* HfNi₂P₂ (No. 139): HSEsol atomic volume 12 Å³/atom
* Ca₂YSe₃ (No. 12): DFT (r2SCAN) N(E) within ~0.4 eV of EF 0.307 states/eV per atom, highest zone-center phonon frequency of the computed cell 219.4 cm-1
* CaCuAs (P4/nmm): OFR2 atomic volume 19 Å³/atom
* Hf₂SnVSe₈ (No. 156): PBEsol+SOC net magnetization 0.1 μB per atom
* Ti3C2 (C2/m): DFT (r2SCAN) a 5.309 Å, b 9.179 Å, lattice parameter c 5.288 Å, theoretical density 4.592 g/cc, mean nearest-neighbor separation 2.096 Å, ∠(a, c) of the conventional cell 109.8 deg
* Y₂ZrN₃ (No. 139): N12 ΔEf -1.6 eV per atom
* V₄IrAu (No. 123): PET-OMat-S (machine-learned potential) (remark: without LO-TO splitting) highest Γ-point phonon frequency 287 cm-1
* epsilon-TaN (No. 189), at p = 6 GPa: DFT-PBEsol atomic volume 11 Å³/atom [experimental value: TaN (P-62m) at ambient pressure: volume 11.34 Å³/atom (diffraction)]
* SrZrN₂ (No. 166): AK13 calculated smallest direct gap 1.548 eV
* Al2B6N5P3 (P3m1), -4.5% biaxial strain in the (0001) plane, other dimensions held: DFT (LDA) calculated band gap 0.0 eV
* CsRbCaBr₄ (No. 107): DFT-PBEsol mean electronic dielectric constant ε∞ 2.846, direction-averaged n(0) 1.687, optical anisotropy Δn (ne − no) -0.002
* Ir3Pd3Ge2Si (P-6): MS-PBEl N(E) within ~0.2 eV of EF 0.686 states/eV per atom
* Al2PAs (P3m1), +3% uniaxial strain along [0001]: DFT-PBEsol elastic strain energy 8.479 meV per atom, axial stress under uniaxial loading (tensile positive) 4.217 GPa
* TiZnNi6 (Cmmm), on the lattice of ZrTiNi6: r2SCAN+rVV10 N(E) within ~0.2 eV of EF 1.008 states/eV per atom, spin polarization P close to the Fermi level -60.54 %, largest single-site spin moment (m_max) 0.551 μ_B
* ordered Cd₀.₇₅Zn₀.₂₅O (No. 215): DFT (r2SCAN) theoretical density 6.445 g/cc, mean nearest-neighbor separation 2.061 Å, a 4.936 Å, mean bond length between the O site and its 4 nearest neighbours 2.141 Å
* Sc₂ZnIn (No. 225): AM05 (remark: without LO-TO splitting) highest Γ-point phonon frequency 218 cm-1
* LaLuZrGa2 (I-4m2), at 8 GPa: hybrid DFT (HSE06) atomic volume 23 Å³/atom
* Sn2HfGeN4 (Cm), +3% uniaxial strain along [010]: DFT-PBEsol lowest optical phonon frequency at Γ (imaginary shown as negative) 73.87 cm-1, mean electronic dielectric constant ε∞ 9.710, direction-averaged n(0) 3.116
* Cd₆HfO₈ (No. 225): HISS (remark: without LO-TO splitting) highest Γ-point phonon frequency 635 cm-1
* TaPd₅ (No. 10): PET-MAD-S 1.6 (machine-learned potential) atomic volume 15 Å³/atom
* V₃Mo₂ (No. 166), [0001] axis strained uniaxially by -0.75%: TM N(E) within ~0.2 eV of EF 0.973 states/eV per atom, elastic strain energy 0.511 meV per atom, axial stress under uniaxial loading (tensile positive) -1.010 GPa
* LuZrF₆ (No. 225): DFT-PBEsol lowest optical phonon frequency at Γ (imaginary shown as negative) 56.47 cm-1
* MgBe₃O₄ (No. 186): mBEEF directionally averaged hole effective mass (harmonic mean) 1.482 m0, excess enthalpy over a mechanical mixture of P63mc BeO and P63mc MgO 75.74 meV per atom
* Rh₂B₃ (No. 194): PET-OMat-S (machine-learned potential) shear modulus (VRH average) 77.37 GPa, Hill-averaged Young's modulus 210.6 GPa, elastic tensor component C11 286.8 GPa, elastic tensor component C12 206.6 GPa, elastic tensor component C13 200.9 GPa, elastic tensor component C33 579.5 GPa